Calculated properties

Calculations on S4Tl3V [I-43m] with optB86b-vdW yield a heat of formation of -0.65 eV per atom.
Calculations on β-GaN with vdW-DF2 (remark: without LO-TO splitting) yield an ω_max(Γ) of 485 cm-1. Experiment gives it a highest zone-centre phonon of 552 cm⁻¹.
Calculations on Bi2WO6 [Pca21] (on the r2SCAN structure) with B3LYP yield a computed energy gap of 3.74 eV.
Calculations on 2H-Se2W with MS2 yield a heat of formation of -0.57 eV per atom. Experiment gives it a formation enthalpy of -190 kJ/mol (at 298 K).
Calculations on epsilon-FeSi [P213] with PBE0 yield a heat of formation of -0.12 eV per atom. As measured, it has a formation enthalpy of -18.8 kcal/mol, or -0.408 eV/atom (293 K, aluminium solution calorimetry).
Calculations on As2EuIn2 [P6_3/mmc] with HSE06+D3 yield a net magnetic moment μ of 1.40 μB per atom. When As2EuIn2 (P63/mmc) is measured, the saturation moment per atom is 1.4 μB (hexagonal, single crystal, in a saturating field, 5 K, SQUID magnetisation).
With AM05, we obtain for B21W5 [P6_3/m] a volume of 8.4 Å^3/atom.
Calculations on rutile GeO2 [P4_2/mnm] with r2SCAN0 yield a compression modulus of 284 GPa. When it is measured, the bulk modulus is 258 GPa (rutile, K' fixed at 7).
Calculations on EuSe2 [I4/mcm] with DFT-LDA yield a volume of 23.5 Å^3/atom.
With PBE0, we obtain for CsBiGeS4 [P21/c] (on the r2SCAN+rVV10 structure) a computed lowest direct bandgap of 3.44 eV.
With vdW-DF2, we obtain for Si (remark: without LO-TO splitting) an ω_max(Γ) of 490 cm-1. Measurements on it find a highest zone-centre phonon of 523 cm⁻¹ (298 K, Raman scattering).
Calculations on LaOs2 [P6_3/mmc] with SCAN yield a volume of 18.8 Å^3/atom. Experiment gives LaOs2 (Fd-3m) a volume of 19.29 Å³/atom (diffraction).